Calculated properties

formula & space group & case & functional & result & experimental value \\
\hline
ZrCl3 & P63/mcm & - & GGA-PBE & density 2.39 g/cm³; energy above competing phases -6 meV/atom; cohesive energy 4.44 eV/atom; states at Fermi level 0.22 per eV per atom & ZrCl3 (hexagonal): density = 3 g/cm³ \\
monoclinic CsAu2F7 & Cc & - & HSE & calculated band gap 4.1 eV & - \\
Tl4InBrCl4 & R-3m & - & r²SCAN & electronic permittivity 5.49 & - \\
LiCuIn2S4 & I-4 & - & HSE & formation energy -0.9 eV per atom & - \\
ScHfTe4I & Pmm2 & - & r2SCAN+rVV10 & density 6.04 g/cm³; energy above competing phases 72 meV/atom; cohesive energy 4.16 eV/atom; states at Fermi level 0.17 per eV per atom & - \\
rhombohedral NaInTa2S4 & R-3m & - & r2SCAN+rVV10 & net magnetic moment 0.0 μB per atom & - \\
orthorhombic Sc3IrC4 & Immm & - & r²SCAN & width of the clear window above the lowest plasmon 0.00 eV; width of the hyperbolic range of photon energy 0.49 eV; chroma C* 3; lightness L* 70; redness a* -3; yellowness b* -2 & - \\
Cu3Au-type Pt3In & - & - & r²SCAN & resistivity at 300 K 21 μΩ cm & - \\
cubic ThGe & Fm-3m & - & r2SCAN+rVV10 & density 9.04 g/cm³; cohesive energy 6.11 eV/atom; states at Fermi level 0.238 per eV per atom & density = 9.17 g/cm³ (NaCl type, X-ray) \\
cubic LiYPt2 & Fm-3m & - & GGA-PBEsol & net magnetic moment 0.0 μB per atom & - \\
monoclinic Ga7Al & Pm & wavelength: 633, thickness: 10 & r2SCAN+rVV10, for the best-conducting or the mean polarisation & energy of the lowest plasmon for the best-conducting or the mean polarisation 14.40 eV & - \\
demicheleite-(Cl) (bismuth sulfide chloride) & - & - & r2SCAN+rVV10 & formation energy -0.8 eV per atom & formation enthalpy = -207.5 kJ/mol (powder, 298 K, decomposition pressure measurements) \\